delafossite CuCoO2 (R-3m): calculated and measured properties

Lattice constant c
- calculated, r2SCAN: 16.93 Å
- calculated, PBEsol: 16.84 Å
- measured: 17.154 Å (diffraction)
- measured: 16.92 Å (3-layer polytype, powder)

Volume
- calculated, SevenNet-l3i5 (machine-learned potential): 11.17 Å³/atom
- calculated, r2SCAN: 9.77 Å³/atom
- calculated, PBEsol: 9.661 Å³/atom
- calculated, HSE06: 9.81 Å³/atom
- calculated, PBE: 10.11 Å³/atom
- calculated, r²SCAN+U+rVV10: 9.72 Å³/atom
- calculated, PET-OMAD-S (machine-learned potential): 9.631 Å³/atom
- calculated, r²SCAN+U: 9.81 Å³/atom
- calculated, r²SCANh: 9.72 Å³/atom
- calculated, SG4: 9.655 Å³/atom
- calculated, vdW-DF-cx: 9.762 Å³/atom
- calculated, vdW-DF3-opt2: 9.837 Å³/atom
- calculated, SevenNet-0 (machine-learned potential): 11.24 Å³/atom
- measured: 10.05 Å³/atom (diffraction)

Lattice constant a
- calculated, r2SCAN: 2.835 Å
- calculated, PBEsol: 2.82 Å
- measured: 2.85 Å (3-layer polytype, powder)
- measured: 2.849 Å (diffraction)
- measured: 2.849 Å (3-layer polytype, powder)